Calculated properties

Measurements on La2Ti2O7 (P21) find a volume of 12.65 Å³/atom (diffraction).
Task: estimate the r2SCAN+U result for monoclinic La₂Ti₂O₇.
Answer: atomic volume 13 Å³ per atom

Task: estimate the r²SCAN result for Sc₃GaO₆ in R3̄.
Answer: atomic volume 11 Å³ per atom

Task: estimate the r2SCAN+rVV10 result for BaAg2SiSe4 in I-42m.
Answer: atomic volume 26 Å³ per atom

Q: What does r2SCAN+rVV10 give for Er₅Rh₂Te₂ in Cmce?
A: The atomic volume is 25 Å³ per atom.